First-principles data

1. (112̄0) BaLaNO surface (space group R3m, #160), 9.4 Å thick film: HSE06 surface energy σ 0.94 J/m^2
2. Zr6PdIn (space group I4/mmm), (100) surface, 4.4 Å film: HSE12s DOS near EF (about ±0.2 eV) 0.808 states/eV per atom
3. InGaNSb (space group Pmn2₁, #31), silicon-for-nitrogen substitution (Si_N), substitution level 1/8: HSE06 (remark: doubtful: it includes the strain energy of another functional's geometry) ΔE_sub -0.22 eV
4. (101̄0) SrPt₂Ge surface (space group P6₃/mmc, #194), 3.8 Å thick film: r²SCAN calculated VBM–CBM gap 0.00 eV
5. (001) LaBrI₂ surface (space group P2₁/m, #11), 7.5 Å thick film: HSE06 surface energy σ 0.01 J/m^2
6. Zr₂SnPtSe₈ (space group P3m1, #156): rev-vdW-DF2 calculated occupied-unoccupied gap 0.032 eV
7. BaMg₂Au, (001) thin film, around 13 Å in thickness, indices relative to the ordered structure's axes, outermost Mg exchanged for Li: HSE06 DOS near EF (about ±0.2 eV) 0.552 states/eV per atom
8. (111) SrTl₃ surface (space group Pm3̄m, #221), 14.1 Å thick film: r2SCAN+SOC calculated VBM–CBM gap 0.00 eV
9. PbTl₂OsO₆ (space group R3̄, #148), zirconium-for-thallium substitution (Zr_Tl), substitution level 1/6: PBEsol (remark: doubtful) ΔE_sub -6.88 eV
10. (110) Rh₄PtGa₅ surface (space group P4/mmm, #123), 6.2 Å thick film: r²SCAN mean NN distance 2.574 Å, extent of the slab's atomic coordinates along the surface normal 4.598 Å, shortest interatomic distance d_min 2.496 Å
11. IrZn15 (space group P-6m2), Ag substituting for Zn (site 1 of 5), 1 in 45: SOGGA11 DOS near EF (about ±0.4 eV) 0.236 states/eV per atom
12. (110) V₂WRh surface (space group P4/mmm, #123), 6.4 Å thick film: HISS+SOC work function Φ 4.45 eV
13. AgCu₂I₄ (space group P4̄2m, #111), neutral iodine-site vacancy (V_I), supercell of 28 atoms: PBEsol DOS near EF (about ±0.4 eV) 0.635 states/eV per atom
14. Ba3MgGe2 (space group Ibam), (010) surface, 7.7 Å film: LDA ionisation energy 1.04 eV
15. YTi2Ga2 (space group I4/mmm), (100) surface, 6.0 Å film: PET-OMat-S (machine-learned potential) surface energy σ 1.47 J/m^2
16. CsRbTeF₆ (space group P3, #143): mBEEF calculated largest spacing between adjacent energy levels near the Fermi level 5.226 eV, calculated occupied-unoccupied gap 5.226 eV
17. NiRhCo8Pt (space group Cm): HISS (remark: doubtful: the run may have ended in a false, metastable or unconverged electronic or spin state) DOS near EF (about ±0.4 eV) 0.246 states/eV per atom, spin polarization near EF -16.23 %, largest atomic spin magnetic moment 2.370 μB
18. Fe₃Ge (space group Pm3̄m, #221), indium-for-iron substitution (In_Fe), substitution level 1/24: HSE06 DOS near EF (about ±0.4 eV) 0.290 states/eV per atom, spin polarization near EF -23.30 %, total spin magnetic moment of the cell 65.8 μB, largest atomic spin magnetic moment 3.077 μB
19. ScAs3S6 (space group P21/m), Sn substituting for As (site 1 of 3), 1 in 12: rVV10 calculated largest spacing between adjacent energy levels near the Fermi level 0.670 eV, calculated occupied-unoccupied gap 0.000 eV
20. Mg₂IrSi₂ (space group P4/mbm, #127): PBEsol wavenumber of the lowest-lying optical phonon at the Brillouin zone centre (negative if imaginary) 54.48 cm^-1
21. SrB₂PbS₆ (space group P1̄, #2): PBEsol cell volume per atom 23.4 Å³/atom
22. L12 NbRu₃ (space group Pm3̄m, #221), germanium-for-niobium substitution (Ge_Nb), 12.5% Ge doping: PBEsol DOS near EF (about ±0.4 eV) 1.095 states/eV per atom
23. Ta₂TiO₆ (space group C2/m, #12), nitrogen-for-oxygen substitution (N_O) (site 4 of 5), 8.33% N doping: HISS total spin magnetic moment of the cell 3 μB, largest atomic spin magnetic moment 0.818 μB
24. monoclinic HfO2 (space group P21/c): LDA calculated direct band gap 3.971 eV [observed: smallest direct gap = 5.61 eV (monoclinic, powder, 300 K, diffuse reflectance)]